Calculated properties

| compound | space group | case | theory | remark | result | measured |
|---|---|---|---|---|---|---|
| yttrium sulfide (Y<sub>2</sub>S<sub>3</sub>) | Fddd, no. 70 | (001) in-plane biaxial strain of +2% | DFT-HSE06 | - | calculated band gap 2.76 eV | unstrained Y2S3 (monoclinic, P21/m): band gap = 2.58 eV |
| ScPd<sub>6</sub>Sb | P4/mmm, no. 123 | (100) in-plane biaxial strain of +2.4% | BLYP | - | near-Fermi-level density of states (DOS, window half-width ≈ 0.2 eV) 0.382 states/eV per atom | - |
| MgPo | F-43m | - | PET-MAD-S 1.6 (machine-learned potential) | without LO-TO splitting | highest Γ-point phonon frequency 225 cm^-1 | - |
| C12H16CdN2S8 | C2/m | +1.6% biaxial strain in the (010) plane | r2SCAN+rVV10 | - | average electron effective mass 1.89 m₀ | - |
| La<sub>4</sub>Ti<sub>3</sub>O<sub>12</sub> | R-3, no. 148 | 6 GPa | DFT-HSE06 | - | lattice parameter a 5.491 Å; unit-cell parameter c 25.77 Å; theoretical density 6.597 g/cm³; mean distance to the closest neighbouring atom 2.000 Å; minimum distance from O to its nearest neighbors 1.845 Å; longest O bond length in the first coordination shell 2.069 Å | La4Ti3O12 (R-3) at ambient pressure: a = 5.561, c = 26.24 Å (neutron powder diffraction refinement) |
| beta-CuCNS | R3m | +0.8% uniaxial strain along [11-20] | DFT-r2SCAN | - | calculated band gap 2.38 eV | unstrained CuCNS (beta, hexagonal (rhombohedral), R3m): band gap = 3.6 eV (powder, UV-visible absorption) |
| NbV2CrN4 | Cmmm | - | MS-B86bl | - | net magnetization 0.64 Bohr magnetons per atom | - |
| Ir4Fe | C2/m | at 8 GPa | BEEF-vdW | - | net magnetization 0.00 Bohr magnetons per atom | - |
| HfSeH2 | R3m | - | DFT-HSE06 | - | lattice parameter a 3.473 Å; unit-cell parameter c 13.70 Å; theoretical density 9.037 g/cm³; mean distance to the closest neighbouring atom 2.166 Å | - |
| HfCr3N2 | P4mm | - | DFT-r2SCAN | doubtful | single-crystal elastic constant C13 29.31 GPa; single-crystal elastic constant C33 341.0 GPa; single-crystal elastic constant C44 127.3 GPa; largest local spin magnetic moment μ<sub>spin</sub> 2.656 Bohr magnetons; Hill-averaged Poisson ratio 0.106; speed of sound (longitudinal, polycrystalline) 6.167 km s⁻¹ | - |
| AgAlSe2O8 | C2/m | at 6 GPa | HSE06+BSE | - | binding energy E<sub>b</sub> of the lowest-energy direct exciton 0.748 eV; index of refraction at 589 nm (excitons included) 1.855 | - |
| Ge<sub>8</sub>SiC<sub>7</sub> | P3m1, no. 156 | (0001) in-plane biaxial strain of +1.6% | rev-vdW-DF2 | - | cell volume per atom 14.2 A^3/atom | - |
| Cu<sub>2</sub>ZnPbSe<sub>4</sub> | I-42m, no. 121 | - | vdW-DF-cx | - | near-Fermi-level density of states (DOS, window half-width ≈ 0.2 eV) 0.352 states/eV per atom | - |
| Ba2CdO3 | I4/mmm | - | DFT-r2SCAN | - | single-crystal elastic constant C13 41.75 GPa; single-crystal elastic constant C33 105.8 GPa; single-crystal elastic constant C44 25.27 GPa; Hill-averaged Poisson ratio 0.298; speed of sound (longitudinal, polycrystalline) 4.076 km s⁻¹; isotropic aggregate V<sub>S</sub> 2.186 km s⁻¹ | - |
| YbH<sub>4</sub>N<sub>2</sub> | I4<sub>1</sub>/amd, no. 141 | - | MS0 | doubtful: it includes the strain energy of another functional's geometry | formation enthalpy -0.73 eV per atom | - |
| O | P41212 | at 6 GPa | HSE06+D3(BJ) | - | largest local spin magnetic moment μ<sub>spin</sub> 0.839 Bohr magnetons | - |
| Zn2GeSiN4 | I-4 | - | DFT-r2SCAN | doubtful | m<sub>h</sub>* (harmonic average over directions) 1.289 m₀ | - |
| V6RuPd | Pm-3 | - | r2SCAN+rVV10 | - | near-Fermi-level density of states (DOS, window half-width ≈ 0.2 eV) 0.765 states/eV per atom | - |
| BeAs<sub>2</sub> | C2/c, no. 15 | 12 GPa | revTPSS | doubtful | average electron effective mass 0.36 m₀ | - |
| NbMo3Co3 | P-6m2 | -2.25% uniaxial strain along [11-20], other dimensions held | DFT-PBEsol | - | near-Fermi-level density of states (DOS, window half-width ≈ 0.2 eV) 0.943 states/eV per atom; strain energy per atom 9.829 meV atom⁻¹; σ (uniaxial, tension positive) -11.16 GPa | - |
| Cd<sub>5</sub>Se<sub>4</sub>Te | I4/mmm, no. 139 | - | DFT-PBEsol | without LO-TO splitting | highest Γ-point phonon frequency 161 cm^-1 | - |
| GaAl<sub>3</sub>P<sub>3</sub>Bi | R3m, no. 160 | - | DFT-r2SCAN | - | formation enthalpy -0.42 eV per atom | - |
| Nb<sub>4</sub>VRh<sub>5</sub> | P4/mmm, no. 123 | - | PET-OMat-S (machine-learned potential) | - | single-crystal elastic constant C44 102.2 GPa; Hill-averaged Poisson ratio 0.341; speed of sound (longitudinal, polycrystalline) 5.568 km s⁻¹; isotropic aggregate V<sub>S</sub> 2.734 km s⁻¹; Debye temperature from elastic wave velocities 366.2 K | - |
| Sr<sub>5</sub>Ag | P4/mmm, no. 123 | (100) in-plane biaxial strain of +1% | TM | - | near-Fermi-level density of states (DOS, window half-width ≈ 0.2 eV) 1.210 states/eV per atom | - |
| delafossite copper aluminum oxide | R-3m, no. 166 | uniaxial strain ∥ [0001]: +2% | rigid-ion Morse (force field) | - | strain energy per atom 8.828 meV atom⁻¹; σ (uniaxial, tension positive) 13.83 GPa | - |
| CaAgZnSi<sub>2</sub> | F222, no. 22 | atomic ordering with I-4m2 symmetry | SevenNet-l3i5 (machine-learned potential) | - | cell volume per atom 18.6 A^3/atom | - |
| BaMoV<sub>2</sub>O<sub>8</sub> | P-3m1, no. 164 | - | DFT-r2SCAN | - | formation enthalpy -2.68 eV per atom | - |
| HSbTe<sub>2</sub> | C2/m, no. 12 | - | rev-vdW-DF2 | - | cell volume per atom 28.1 A^3/atom | - |
| Ir<sub>3</sub>Si<sub>2</sub> | P-3m1, no. 164 | biaxially strained by +2% in the (0001) plane, cell otherwise fixed | DFT-HSE06 | - | calculated band gap 0.00 eV | - |
| K2NaGeOF5 | I4mm | - | HSEsol | - | calculated min. direct gap 5.260 eV | - |
| Sc<sub>6</sub>In<sub>2</sub>N | Fm-3m, no. 225 | - | PET-OMat-S (machine-learned potential) | - | G<sub>H</sub> 52.24 GPa; Young's modulus E in the Hill approximation 127.4 GPa; single-crystal elastic constant C11 131.3 GPa; single-crystal elastic constant C12 47.79 GPa; single-crystal elastic constant C44 60.66 GPa; Hill-averaged Poisson ratio 0.219 | - |
| K3AsP2 | C2/c | +1.6% uniaxial strain along [100], other dimensions held | optPBE-vdW | - | calculated min. direct gap 0.620 eV | - |